DFT results

RPBE gives MgNi3C [Pm-3m] (compare: mixture) a V0 (RPBE) of 11.43 Å3/atom, an E_form (GGA-RPBE) of -0.111 eV/atom and a RPBE max. site moment of 0.00 μB.
RPBE predicts that rhombohedral ZnIn2S4 [R3m] (compare: structure) has a V0 (RPBE) of 31.22 Å3/atom and an E_form (GGA-RPBE) of -0.548 eV/atom. When it is measured, the volume is 22.65 Å³/atom (diffraction).
RPBE predicts that BaAl3 [Cmcm] (compare: mixture) has a V0 (RPBE) of 26.93 Å3/atom and an E_form (GGA-RPBE) of -0.212 eV/atom.
RPBE predicts that tetragonal strontium peroxide [I4/mmm] (compare: structure) has a V0 (RPBE) of 15.37 Å3/atom and an E_form (GGA-RPBE) of -1.701 eV/atom. Experimentally, it has a volume of 13.76 Å³/atom (diffraction) and a formation enthalpy of -153.6 kcal/mol (298 K).
RPBE predicts that rhombohedral Au3 P2 [R-3m] (compare: mixture) has a V0 (RPBE) of 20.56 Å3/atom and an E_form (GGA-RPBE) of -0.107 eV/atom.
RPBE predicts that BaIn2Te4 [Cccm] (compare: elements) has a V0 (RPBE) of 42.23 Å3/atom and an E_form (GGA-RPBE) of -0.810 eV/atom.
RPBE predicts that tetragonal Ba1 La2 Mg1 O5 [I4/mcm] (compare: mixture) has a V0 (RPBE) of 16.23 Å3/atom and an E_form (GGA-RPBE) of -2.844 eV/atom.
RPBE predicts that tetragonal Ge1 Se1 Ti1 [P4/nmm] (compare: mixture) has a V0 (RPBE) of 17.77 Å3/atom and an E_form (GGA-RPBE) of -0.689 eV/atom.
RPBE predicts that orthorhombic P2 Pt3 [Ibam] (compare: mixture) has a V0 (RPBE) of 16.05 Å3/atom and an E_form (GGA-RPBE) of -0.365 eV/atom.
RPBE predicts that rhombohedral Bi2 Ge1 Te4 [R-3m] (compare: mixture) has a V0 (RPBE) of 40.08 Å3/atom and an E_form (GGA-RPBE) of -0.191 eV/atom. Experimentally, it has a volume of 29.61 Å³/atom (diffraction) and a formation enthalpy of -149.8 kJ/mol (298 K, EMF).
RPBE predicts that half-Heusler FeTiTe (compare: mixture) has a V0 (RPBE) of 17.33 Å3/atom and an E_form (GGA-RPBE) of -0.434 eV/atom.
RPBE gives Nd6Cu16Al7 [Fm-3m] (compare: mixture) (remark: 4f levels left out) a V0 (RPBE) of 17.75 Å3/atom and an E_form (GGA-RPBE) of -0.317 eV/atom.
RPBE gives rhombohedral Ba1 Cu8 Sc1 [R3m] (compare: mixture) a V0 (RPBE) of 19.02 Å3/atom and an E_form (GGA-RPBE) of -0.050 eV/atom.
RPBE gives hexagonal Si4 Ta1 W1 [P6222] (compare: mixture) a V0 (RPBE) of 14.31 Å3/atom and an E_form (GGA-RPBE) of -0.340 eV/atom.
RPBE predicts that Ba4Al2Hf2O11 [P63/mmc] (compare: mixture) has a V0 (RPBE) of 15.23 Å3/atom and an E_form (GGA-RPBE) of -2.915 eV/atom.
RPBE gives cubic N8 Ti7 [Fm-3m] (compare: mixture) a V0 (RPBE) of 10.18 Å3/atom and an E_form (GGA-RPBE) of -1.405 eV/atom.